Simulation summary

## HfN (space group P63/mmc), (10-11) surface
DFT (PBEsol) results
surface energy: 2.23 J m⁻²

## InSi2P (space group P21/m)
DD-r²SCANH with spin-orbit coupling results
DD-r2SCANH minimum direct gap minus fundamental gap: 0.02 eV

## Al2SiO5 (space group Pnnm)
r²SCAN, quasi-harmonic to first order results
r²SCAN linear thermal expansion coefficient α_c at room temperature: 0.4 10⁻⁶/K
observed: linear thermal expansion coefficient 2.8 10⁻⁶/K (along c, 300 to 1273 K, powder XRD)

## Rb2In2TeS3 (space group Fmm2)
HSE06 hybrid DFT results
calculated smallest valence-to-conduction band separation at the same k-point: 2.91 eV